Q: What does r2SCAN+rVV10 give for Rb₄AgCl₆ (P4/mnc)?
A: The volume is 29.7 Å^3/atom.

Q: What does r2SCAN+rVV10 give for GeNTe (C2/m)?
A: The volume is 27.1 Å^3/atom.

Task: estimate the r2SCAN meta-GGA result for Li₃CrV₂Se₆ (C2/m).
Answer: volume 18.6 Å^3/atom

Task: estimate the r2SCAN+rVV10 result for C₅H₈O₅Zn (P2₁/c).
Answer: volume 8.7 Å^3/atom
In the lab, C5H8O5Zn (P21/c) shows a volume of 9.11 Å³/atom (294 K, diffraction).